wurtzite-derived BeSiN2 / r²SCAN0 / computed lowest direct bandgap 7.86 eV
Nowotny–Juza LiZnN / r²SCAN+D4 / E_form -0.43 eV per atom; vs observed: formation enthalpy -137 kJ/mol, or -0.475 eV/atom (powder, high-temperature oxide melt drop solution calorimetry)
Os2Si3 [#60] / B3LYP / computed lowest direct bandgap 1.82 eV; vs observed: band gap 2.3 eV (Ru2Si3 type, orthorhombic, 300 K, direct)
AlTi4N3 [#194] / vdW-DF2 (remark: without LO-TO splitting) / maximum zone-center phonon frequency (no LO-TO splitting) 557 cm⁻¹; vs observed: highest zone-centre phonon 596 cm⁻¹ (highest Raman-active mode, E1g, Raman spectroscopy)